1. monoclinic Cu₂NiSn (Pm), under uniaxial strain of +1% in the [100] direction, other dimensions fixed: PBEsol electronic density of states near the Fermi level (within about 0.2 eV) 0.449 states/eV per atom, strain energy per atom 0.665 meV atom⁻¹, axial stress under uniaxial loading (tensile positive) 1.852 GPa
2. CuZn (Pm-3m), on the lattice of AuZn: WC electronic density of states near the Fermi level (within about 0.2 eV) 0.282 states/eV per atom, mean Fermi velocity ⟨vF⟩ 13.15 10⁵ m/s, GH 13.31 GPa, Young's modulus (Voigt–Reuss–Hill average) 35.31 GPa, single-crystal elastic constant C11 36.01 GPa, single-crystal elastic constant C12 32.83 GPa [expt.: unstrained CuZn (Pm-3m): shear modulus = 36.9 GPa (298 K, Hill average of single-crystal elastic constants, ultrasonic), C11 = 129 GPa (298 K, adiabatic); unstrained CuZn (bcc): Young's modulus = 98.067 GPa (polycrystal); unstrained CuZn (bcc, Pm-3m): C12 = 109.7 GPa (single crystal, ordered)]
3. orthorhombic HfMoSe₄ (Cmmm): r²SCAN electronic density of states near the Fermi level (within about 0.2 eV) 0.748 states/eV per atom
4. body-centered cubic elemental lithium: PW91 electronic density of states near the Fermi level (within about 0.2 eV) 0.473 states/eV per atom, mean Fermi velocity ⟨vF⟩ 8.445 10⁵ m/s, GH 4.21 GPa, Young's modulus (Voigt–Reuss–Hill average) 11.44 GPa, single-crystal elastic constant C11 13.71 GPa, single-crystal elastic constant C12 13.35 GPa [expt.: shear modulus = 4.3 GPa (bcc), Young's modulus = 11.5 GPa (bcc), C11 = 13.4 GPa (single crystal), C12 = 11.44 GPa (bcc, single crystal, 298 K)]
5. trigonal VNbCN (P3m1): PW91 electronic density of states near the Fermi level (within about 0.2 eV) 0.528 states/eV per atom, mean Fermi velocity ⟨vF⟩ 3.437 10⁵ m/s
6. MgCu2-type SrAl₂: r²SCAN electronic density of states near the Fermi level (within about 0.2 eV) 0.434 states/eV per atom
7. trigonal magnesium silicon diphosphide (P3m1), using the MgSiAs₂ cell parameters: r²SCAN+D3(BJ) electronic density of states near the Fermi level (within about 0.2 eV) 0.109 states/eV per atom
8. tetragonal Sr₂TiRuO₆ (I4/m), under biaxial strain of +0.5% in the (100) plane: PBE electronic density of states near the Fermi level (within about 0.2 eV) 0.590 states/eV per atom, strain energy per atom 0.510 meV atom⁻¹, average in-plane normal stress (+ tensile, − compressive) 1.549 GPa
9. orthorhombic FeCoPtNi (Pmmm): rev-vdW-DF2 electronic density of states near the Fermi level (within about 0.2 eV) 0.704 states/eV per atom, degree of spin polarisation around EF -39.07 %, maximum local spin moment 2.827 Bohr magnetons
10. rhombohedral bismuth iron oxide (R3c), under biaxial strain of +2% in the (101̄0) plane: r²SCAN electronic density of states near the Fermi level (within about 0.2 eV) 0.353 states/eV per atom, degree of spin polarisation around EF -42.05 %, maximum local spin moment 3.511 Bohr magnetons [expt.: unstrained BiFeO3 (perovskite, R3c): ordered moment = 3.7 μB (for Fe, neutron diffraction)]
11. MgGeAs2 (P3m1): PBEsol+D3 electronic density of states near the Fermi level (within about 0.2 eV) 0.275 states/eV per atom, mean Fermi velocity ⟨vF⟩ 2.918 10⁵ m/s
12. Al4C2Ge (R3m), at 2 GPa: PBE electronic density of states near the Fermi level (within about 0.2 eV) 0.272 states/eV per atom
13. tetragonal Pb₂TiTaO₆ (P4/mmm), under uniaxial strain of -0.5% in the [100] direction: LDA electronic density of states near the Fermi level (within about 0.2 eV) 0.293 states/eV per atom
14. hexagonal TiCu (P6̄m2), pressurized to 4.5 GPa: r²SCAN electronic density of states near the Fermi level (within about 0.2 eV) 1.031 states/eV per atom, mean Fermi velocity ⟨vF⟩ 3.055 10⁵ m/s
15. orthorhombic In₂TeP (Imma): PBEsol+D3(BJ) electronic density of states near the Fermi level (within about 0.2 eV) 0.209 states/eV per atom
16. Ru2Pt (P-62m): vdW-DF electronic density of states near the Fermi level (within about 0.2 eV) 1.158 states/eV per atom
17. cubic Ta₆AgAl (Pm3̄), +1.5% (001) biaxial strain, out-of-plane dimension fixed: PBE electronic density of states near the Fermi level (within about 0.2 eV) 1.387 states/eV per atom
18. hexagonal WSiC₂ (P6₃mc), under biaxial strain of -1% in the (0001) plane: PBEsol electronic density of states near the Fermi level (within about 0.2 eV) 0.392 states/eV per atom, average in-plane normal stress (+ tensile, − compressive) -5.164 GPa
19. hexagonal ordered PtSb₀.₅As₀.₅ (P6̄m2): PW91 (remark: doubtful: the average over energy may be far from the value at the Fermi level itself, and can even change the other way) electronic density of states near the Fermi level (within about 0.2 eV) 0.477 states/eV per atom
20. monoclinic ordered AlW₀.₅Mo₀.₅ (C2/m), under biaxial strain of -1% in the (001) plane: PBE electronic density of states near the Fermi level (within about 0.2 eV) 0.533 states/eV per atom, mean Fermi velocity ⟨vF⟩ 6.454 10⁵ m/s
21. SrTaNb2O6 (Amm2), +1.6% uniaxial strain along [001]: PBE electronic density of states near the Fermi level (within about 0.2 eV) 0.296 states/eV per atom
22. tetragonal SiGe₂C (P4̄m2), under uniaxial strain of +1.5% in the [100] direction: PBE electronic density of states near the Fermi level (within about 0.2 eV) 0.054 states/eV per atom, strain energy per atom 1.979 meV atom⁻¹, axial stress under uniaxial loading (tensile positive) 2.494 GPa
23. Mg2Al5 (C2/m): PBEsol electronic density of states near the Fermi level (within about 0.2 eV) 0.430 states/eV per atom
24. trigonal Ru₂IrNi (P3m1): PBEsol electronic density of states near the Fermi level (within about 0.2 eV) 0.969 states/eV per atom, mean Fermi velocity ⟨vF⟩ 4.099 10⁵ m/s
25. Pt2CuPb (Fm-3m): r²SCAN electronic density of states near the Fermi level (within about 0.2 eV) 0.468 states/eV per atom, mean Fermi velocity ⟨vF⟩ 7.910 10⁵ m/s
26. FePtSi4 (R-3m), on the lattice of FeNiSi4: r²SCAN electronic density of states near the Fermi level (within about 0.2 eV) 0.327 states/eV per atom
27. hexagonal Hf₆FeGa₂ (P6̄2m): LDA electronic density of states near the Fermi level (within about 0.2 eV) 1.063 states/eV per atom
28. Pd3Ru2PtSi3 (Amm2): PBE electronic density of states near the Fermi level (within about 0.2 eV) 0.572 states/eV per atom
29. cubic perovskite calcium ruthenium trioxide, using the SrRuO₃ cell parameters: revTPSS electronic density of states near the Fermi level (within about 0.2 eV) 0.286 states/eV per atom, degree of spin polarisation around EF -42.90 %, maximum local spin moment 1.429 Bohr magnetons
30. PbMgS2 (P-6m2), on the lattice of PbCdS2: r²SCAN+rVV10 electronic density of states near the Fermi level (within about 0.2 eV) 0.210 states/eV per atom
31. orthorhombic WVO₄ (Cmmm): r²SCAN electronic density of states near the Fermi level (within about 0.2 eV) 0.283 states/eV per atom, degree of spin polarisation around EF 74.50 %, maximum local spin moment 1.760 Bohr magnetons
32. monoclinic CoNiAl₂ (P2/m), under biaxial strain of -0.75% in the (010) plane: PBEsol electronic density of states near the Fermi level (within about 0.2 eV) 0.718 states/eV per atom, mean Fermi velocity ⟨vF⟩ 3.397 10⁵ m/s, degree of spin polarisation around EF -27.26 %, maximum local spin moment 0.527 Bohr magnetons, strain energy per atom 1.266 meV atom⁻¹, average in-plane normal stress (+ tensile, − compressive) -2.258 GPa